DFT results

PBEsol run on tetragonal NbIr2 (space group No. 139) finished: formation energy = -0.1 eV/atom
DD-r2SCANH run on CuNCO (space group Cmcm) finished: calculated band gap = 3.9 eV
PET-OMat-S (machine-learned potential) run on wurtzite AlAs (space group No. 186), -2.4% [0001] uniaxial strain finished: volume = 23 Å³/atom [experiment: unstrained AlAs (F-43m): volume = 22.67 Å³/atom (diffraction)]
r2SCAN run on tetragonal CaNiCuSi2 (space group No. 119) finished: formation energy = -0.5 eV/atom
r2SCAN run on tetragonal RhCu2Al (space group No. 123) finished: resistivity from phonons at 300 K (in the basal plane) = 8.298 μΩ cm, resistivity from phonons at 300 K (along c) = 21.37 μΩ cm, electron-phonon coupling constant λ = 0.292, electrons' mean free path at 300 K = 14.95 nm
r2SCAN run on cubic Sr2Ge (space group No. 225) finished: density = 3.676 g/cm³, mean distance to the nearest neighbour = 3.313 Å, lattice constant a = 7.651 Å, mean distance from the Sr site to its 4 nearest neighbours = 3.313 Å
PET-OMat-S (machine-learned potential) run on ScRhAu2 (space group I4/mmm) finished: volume = 17 Å³/atom
HSE06 run on tetragonal BaInGa3 (space group No. 119), (001) biaxial strain, ε = +1% finished: volume = 25 Å³/atom
HSEsol run on monoclinic La6As2Se3S (space group No. 5), lattice parameters set to La6P2Se3S values finished: calculated band gap = 0.0 eV
PBEsol run on tetragonal Ir4PtAl5 (space group No. 123) finished: formation energy = -0.9 eV/atom
SevenNet-0 (machine-learned potential) run on orthorhombic FeRuSi8 (space group No. 65) (remark: without LO-TO splitting) finished: highest zone-center phonon = 403 cm-1
LDA run on orthorhombic BaO2 (space group No. 71) (remark: without LO-TO splitting) finished: highest zone-center phonon = 907 cm-1 [experiment: BaO2 (I4/mmm): highest zone-centre phonon = 843 cm⁻¹ (powder, Raman)]